Simulation summary

Ga<sub>4</sub>PAs<sub>3</sub> (Pmm2) by PBE0 => calculated minimum direct band gap 2.399 eV [lab value: Ga4PAs3 (alloy, F-43m): band gap 1.72 eV (film, photoluminescence)]
vacancy-ordered double perovskite K2PtBr6 (Fm-3m), at 2 GPa by r2SCAN => electron effective mass 0.39 m₀
LiDy4FeCd2 (R-3m) by PBE => net magnetic moment μ 2.56 Bohr magnetons per atom
WC-type MoN by MACE-MPA-0 (machine-learned potential) (remark: without LO-TO splitting) => highest Γ-point phonon frequency 520 cm^-1
kochkarite (PbBi<sub>4</sub>Te<sub>7</sub>), biaxial ε<sub>∥</sub> = -0.75%, (0001) plane by PBE+D3(BJ) => out-of-plane strain normal to (0001) 0.808 %
SnO, sheet, +2.4% uniaxial strain along a shortest lattice vector by r2SCAN => E<sub>vac</sub> − E<sub>VBM</sub> 5.66 eV
SnSiS2Se2, sheet by r2SCAN => calculated electronic band gap 0.56 eV
CdCuF<sub>4</sub> (P4/mmm) by LDA (remark: not the ground state) => density ρ 6.285 g cm⁻³, average nearest-neighbor distance 2.176 Å, a-axis lattice constant 3.593 Å, lattice parameter c 5.157 Å, mean distance d<sub>avg</sub> of the 8 nearest atoms from the Cu site 2.158 Å
AlB<sub>3</sub>As<sub>4</sub> (P-43m) by r2SCAN => calculated electronic band gap 1.12 eV
Hf<sub>3</sub>S<sub>4</sub>Se<sub>2</sub>, two-dimensional crystal by HSE06@PBE => calculated minimum direct band gap 2.029 eV
LiIr6P4 (P-6m2) by LDA => formation energy from the elements -0.48 eV atom⁻¹
W2N (P-31m), +2% biaxial strain in the (0001) plane by PW91 => average DOS within approximately ±0.2 eV of the Fermi level 0.458 states/eV per atom
Ba<sub>2</sub>ZrTiO<sub>6</sub> (P4/mmm) by PBE => average volume per atom 14.1 Å^3/atom
ScAlO3 (Cm) by SevenNet-l3i5 (machine-learned potential) => average volume per atom 10.8 Å^3/atom [lab value: ScAlO3 (Pnma): volume 9.30 Å³/atom (293 K, diffraction)]
GeSiO<sub>4</sub> (P321), P = 3 GPa by HSE06@PBE => calculated electronic band gap 6.04 eV
Sr2BN2Br (R-3m), -3% biaxial strain in the (0001) plane by GW (G0W0 from PBEsol) => calculated electronic band gap 4.17 eV